When ordered Cd0.8Hg0.2S (space group R3m) is calculated with PBEsol, the V/N is 25.0 Å^3/atom.

We ran PBE on Hf2WTi2C5 (space group R3m) and found that its V/N is 11.1 Å^3/atom.

We ran CHGNet 0.3.0 (machine-learned potential) on Li2NbBiO6 (space group R3) (biaxially strained by -1% in the (0001) plane) and found that its V/N is 12.6 Å^3/atom.

We ran WC on silica (space group C2) and found that its V/N is 16.9 Å^3/atom. Experimentally, SiO2 (P3221) has a volume of 12.56 Å³/atom (diffraction).

When CsCl-type PtAl (biaxially strained by -0.75% in the (001) plane) is calculated with r²SCAN, the V/N is 14.4 Å^3/atom.

We ran PBE+D3(BJ) on ordered Sb2S1.5Se1.5 (space group Pm) (biaxially strained by +2.4% in the (001) plane) and found that its V/N is 25.5 Å^3/atom.

We ran PBE on ordered In0.75Al0.25As (space group R3m) (biaxially strained by +0.75% in the (0001) plane) and found that its V/N is 28.3 Å^3/atom.

We ran PET-OMat-S+D3(BJ) (machine-learned potential) on Cd7S5Se2 (space group R3m) and found that its V/N is 26.2 Å^3/atom.

We ran SevenNet-0 (machine-learned potential) on CaCu5-type GdCo5 (uniaxial strain ∥ [0001]: -4.5%) and found that its V/N is 13.9 Å^3/atom. In the lab, unstrained GdCo5 (P6/mmm) shows a volume of 14.16 Å³/atom (diffraction).

When ordered CdAl1.5Ga0.5S4 (space group C2) (biaxially strained by +4.5% in the (010) plane) is calculated with PBEsol, the V/N is 22.7 Å^3/atom.

When WReO6 (space group P4/mmm) is calculated with PBE, the V/N is 13.9 Å^3/atom.

When NaBiTiSnO6 (space group R3) (uniaxial strain ∥ [11-20]: -3%) is calculated with PBEsol, the V/N is 12.1 Å^3/atom.

When InGaO3 (space group Cm) (uniaxial strain ∥ [010]: -3.6%) is calculated with PBE, the V/N is 12.4 Å^3/atom. In experiments on unstrained InGaO3 (P63/mmc), the volume is 11.42 Å³/atom (diffraction).

We ran SevenNet-0 (machine-learned potential) on Li2TaNbO6 (space group C2) and found that its V/N is 12.5 Å^3/atom.

When ordered Ta0.5Nb0.5N (space group Imm2) (Imm2 chemical order, 75% hetero-pairs) is calculated with PBE, the V/N is 10.9 Å^3/atom.

We ran PBEsol on LaSbIn2O6 (space group P-3m1) and found that its V/N is 15.0 Å^3/atom.

When Ni6SnGeSi (space group P-6) is calculated with MACE-MPA-0 (machine-learned potential), the V/N is 12.8 Å^3/atom.

When NiFe2IrO6 (space group P-1) is calculated with PBE+U, the V/N is 10.4 Å^3/atom.

We ran LDA on Ba3SnTa2O9 (space group P-3m1) and found that its V/N is 14.9 Å^3/atom.

When ordered In0.25Ga0.25Al0.5As0.75Sb0.25 (space group P21) (under 1.5 GPa pressure) is calculated with PET-MAD-S 1.6 (machine-learned potential), the V/N is 25.1 Å^3/atom.

When SrZrPt4 (space group F-43m) is calculated with PBEsol, the V/N is 18.2 Å^3/atom.

We ran r²SCAN on MgZn3O4 (space group P3m1) (+2% biaxial strain in the (0001) plane) and found that its V/N is 12.1 Å^3/atom.

We ran PBEsol on ordered SnSe0.8Te0.2 (space group C2/m) (under 0.5 GPa pressure) and found that its V/N is 27.0 Å^3/atom.

When ordered Cd0.5Zn0.5O (space group P3m1) (biaxially strained by +4.5% in the (0001) plane) is calculated with PBE+D4, the V/N is 14.8 Å^3/atom.

We ran SevenNet-l3i5+D3(BJ) (machine-learned potential) on GaAl2P3 (space group Imm2) and found that its V/N is 20.2 Å^3/atom.

When zinc germanium nitride (space group P3m1) is calculated with vdW-DF-cx, the V/N is 11.8 Å^3/atom. In the lab, ZnGeN2 (Pna21) shows a volume of 11.40 Å³/atom (diffraction).

When ordered Ga0.5Al0.5N (space group Cm) (biaxially strained by +2% in the (001) plane) is calculated with SevenNet-l3i5+D3(BJ) (machine-learned potential), the V/N is 11.2 Å^3/atom.

We ran PET-MAD-S 1.6 (machine-learned potential) on Tl3VSe4 (space group I-43m) (-3% biaxial strain in the (001) plane) and found that its V/N is 28.9 Å^3/atom.

We ran PET-OMAD-S (machine-learned potential) on ordered Mg0.2Hg0.6Zn0.2Te (space group Imm2) (biaxially strained by -1.5% in the (100) plane) and found that its V/N is 32.5 Å^3/atom.

We ran MACE-MPA-0 (machine-learned potential) on cubic zirconia (under 6 GPa pressure) and found that its V/N is 11.2 Å^3/atom. As measured, ZrO2 (Fm-3m) at ambient pressure has a volume of 11.34 Å³/atom (diffraction).

We ran PBE on Mg2SnGeN4 (space group Pc) (+0.75% biaxial strain in the (100) plane) and found that its V/N is 13.3 Å^3/atom.

We ran MEAM (force field) on hcp Li (space group P63/mmc) and found that its V/N is 21.3 Å^3/atom. Experiment gives it a volume of 21.34 Å³/atom (78 K, diffraction).